Calculated properties

## TiNbAl6 in C2/m
LAK results
density of states N(E) averaged over approximately EF ± 0.2 eV: 0.302 states/eV per atom

## GaAl4N2As3 in I-4m2, on the lattice of GaAl4N2P3
DFT-HSE06 results
lowest zone-centre optic mode frequency (negative when imaginary): 57.45 cm-1

## AsSb3Se2Y6 in C2
DFT-r2SCAN results
average bond length from Sb to its 6 closest atoms: 3.037 Å
average bond length from As to its 6 closest atoms: 2.917 Å

## vanadium (V) in Im-3m, starting from the R-3m structure
DFT (LDA) results
V/N: 12.5 A^3/atom
lab value: volume = 13.83 Å³/atom (diffraction)

## FrRb2Ag3P2 in R-3m
DFT-PBEsol results
formation energy: -0.31 eV per atom

## AlBP2 in Pmn2_1, +1.5% strain applied along the [100] axis
PET-OMat-S (machine-learned potential) results
orientation-averaged phonon thermal conductivity at 300 K: 51.64 W m-1 K-1
orientation-averaged phonon thermal conductivity at 300 K for isotopically pure material: 52.26 W m-1 K-1

## YAlCO in P63mc
MS-B86bl results
me*: 0.48 m_0

## indium phosphate (InPO4) in I4_1/amd
DFT-PBEsol results
G_Hill: 60.54 GPa
modulus of elasticity (Hill average): 159.8 GPa
elastic constant C11: 231.6 GPa
elastic constant C12: 39.44 GPa
elastic constant C13: 126.8 GPa

## Sc3AsS2Se4 in Cm, +0.75% uniaxial strain along [010]
DFT (LDA) results
E(ε) − E(0): 0.412 meV/atom
uniaxial stress σ (positive in tension): 0.824 GPa

## AuV2 in C2/m, -2.4% strain applied along the [001] axis
DFT-HSE06 results
calculated band gap: 0.00 eV

## ordered Mg0.25Cd0.75Se0.25Te0.75 in P3m1
HSEsol results
calculated band gap: 1.37 eV

## C3Ta4V2 in P3m1, in the unit cell of Ta4Nb2C3
DFT-r2SCAN results
resistivity ρ at 300 K: 33.9 uOhm cm

## Ta2WB6 in R-3m
PET-OMAD-S (machine-learned potential) results
remark: doubtful: the cell and its end members may not have kept one structure
excess enthalpy over a mechanical mixture of P6/mmm TaB2 and P6/mmm WB2: 2.053 meV/atom

## ordered Cs0.5Rb1.5Se in P-4m2
PET-OMat-S (machine-learned potential) results
formation energy: -1.06 eV per atom

## Pt2Te in P63/mmc, +3% uniaxial strain along [1-100]
DFT-r2SCAN results
cell length a: 3.987 Å
lattice constant c: 8.756 Å
ρ: 14.56 g cm⁻³
nearest-neighbor distance averaged over all atoms: 2.698 Å
minimum first-shell distance around Pt: 2.698 Å
maximum first-shell bond length around platinum: 2.898 Å

## CuRuZr4 in Cmmm
MACE-MPA-0 (machine-learned potential) results
K0: 142 GPa

## AuCHf2 in R3m
DFT-PBEsol results
ρ0λ within the basal plane: 7.456 10⁻¹⁶ Ω m²
ρ × λ parallel to the c axis: 19.15 10⁻¹⁶ Ω m²

## vanadium monoxide (VO) in P4/nmm, shear strain of +1.5% between the [100] and [001] directions
MACE-MPA-0 (machine-learned potential) results
remark: doubtful: it relaxed to a cell whose proportions differ from the given one's by over 8%
E(ε) − E(0): 0.407 meV/atom
shear stress: 0.789 GPa

## rhombohedral LaFeO3 in R-3c, at 2.5 GPa
DFT-PBEsol results
density of states N(E) averaged over approximately EF ± 0.2 eV: 0.551 states/eV per atom
electron spin polarization in an energy window around EF: -60.41 %
largest single-site spin moment (m_max): 2.401 μB
lab value: LaFeO3 (Pnma) at ambient pressure: ordered moment = 4.6 μB (for Fe)

## Ag2GaS4Y in I-4
DFT-r2SCAN results
lowest zone-centre optic mode frequency (negative when imaginary): 27.81 cm-1

## CdCrF6In in P312
DFT-HSE06 results
remark: doubtful: two programs disagree under PBEsol
lattice constant c: 5.838 Å

## aluminium vanadate (AlVO4) in Cmcm
r²SCAN+D3(BJ)-ATM results
directionally averaged hole effective mass (harmonic mean): 1.908 m_0
highest zone-center phonon frequency of the computed cell: 991.9 cm-1

## LuO2SSc in P4mm, in the unit cell of LaScO2S
DFT-HSE06 results
calculated minimum direct band gap: 4.165 eV

## LuNbO4 in F-43m
WC results
G_Hill: 9.96 GPa
modulus of elasticity (Hill average): 28.57 GPa
elastic constant C11: 81.71 GPa
elastic constant C12: 67.61 GPa
elastic constant C44: 12.56 GPa